PBEsol+D3(BJ) gives wurtzite-stannite Cu2ZnSnS4 (at 12 GPa) a calculated direct gap E_g,dir of 0.458 eV. DFT (PBEsol) gives W4Ni3 (P6/mmm) (remark: without LO-TO splitting) a highest Γ-point phonon frequency of 378 cm⁻¹. SevenNet-l3i5 (machine-learned potential) gives Fe3Co4Sn2 (P-3m1) a cell volume per atom of 13.2 Å3/atom. r2SCAN+D3(BJ) predicts that C4H5N3Se (P-1) (remark: without LO-TO splitting) has a highest Γ-point phonon frequency of 3265 cm⁻¹. PET-OMat-S (machine-learned potential) predicts that Cu3AgIn5 (I-4m2) (+4.5% shear strain between [001] and [100]) has a strain-induced change in total energy of 2.262 meV/atom and a tangential stress of 0.802 GPa. MS0 gives Ti3TaTl2C2 (P3m1) (at 6 GPa) a density of states within about 0.2 eV of the Fermi energy of 0.337 states/eV per atom. DFT (r2SCAN) predicts that Y2SiO5 (Pnma) (remark: doubtful) has a directionally averaged hole effective mass (harmonic mean) of 2.020 m_0. PET-OMat-S (machine-learned potential) predicts that Ag2CdSiS3Te (Pm) has a ΔH_f of -0.37 eV per atom. DFT (PBEsol) predicts that Ca2Si3O8 (C2/m) has a calculated energy gap of 4.41 eV. WC predicts that Cs2CrClBr5 (I4mm) (spins ferromagnetic) has a magnetic moment per atom of 0.23 μ_B/atom. SOGGA gives Mn3Co4Pb (P4/mmm) a magnetic moment per atom of 1.63 μ_B/atom. r2SCAN+D3(BJ) predicts that C14H8Se2 (P2_1/c) (+2% biaxial strain in the (100) plane) has a unit-cell parameter a of 11.84 Å, a b-axis lattice constant of 6.114 Å, a unit-cell parameter c of 8.330 Å, a theoretical density of 1.948 g cm⁻³, an average nearest-neighbor distance of 1.226 Å and a distance from selenium to the closest atom in its first coordination shell of 1.881 Å. In experiments on C14H8Se2 (P21/c), a = 12.037, b = 6.025, c = 8.42 Å (on the paper's own axes). BEEF-vdW predicts that Mn3Se4 (Fd-3m) has a cell volume per atom of 22.3 Å3/atom. DFT (PBEsol) predicts that Co4NiAl3 (P4mm) has a cell volume per atom of 11.6 Å3/atom. DFT (PBEsol) predicts that CrAu2 (I4/mmm) (+1.2% uniaxial strain along [001]) has a magnetic moment per atom of 0.00 μ_B/atom. DFT (r2SCAN) gives Y6O3N2 (C2/m) a ΔH_f of -2.42 eV per atom. vdW-DF-C09 gives RhAsS (Pmn2_1) (on the lattice of CoAsS) a calculated energy gap of 0.21 eV. In experiments on unstrained RhAsS (phase not stated), the band gap is 1.2 eV. hybrid DFT (HSE06) predicts that NiPt3Si8 (Pm-3m) (+2.4% biaxial strain in the (110) plane) has a density of states within about 0.4 eV of the Fermi energy of 0.236 states/eV per atom. DFT (PBEsol) predicts that CsPdO6Br (P312) (on the lattice of CsPdO6I) has a Hill shear modulus of 23.85 GPa, a Hill Young's modulus E_H of 59.96 GPa, a C11 of 128.4 GPa, a C12 of 44.77 GPa and a C13 of 9.75 GPa. LAK gives BiTiO3 (R-3c) a density of states within about 0.2 eV of the Fermi energy of 0.378 states/eV per atom. DFT (PBEsol) gives TaNb2Ni2Al7 (Cm) a ΔH_f of -0.28 eV per atom. MVS gives MnPt (Pmma) a magnetic moment per atom of 0.00 μ_B/atom. PBEsol+DMFT predicts that Co2Ni9As (P4/mmm) (-1.6% biaxial strain in the (001) plane) has a largest lasting magnetic moment of any d shell in the paramagnetic regime of 1.349 μB, a largest instantaneous d-shell magnetic moment of 1.771 μB and a quasiparticle mass renormalization of 2.677. GAM gives PdCu2In2 (R-3m) a ΔH_f of -0.22 eV per atom.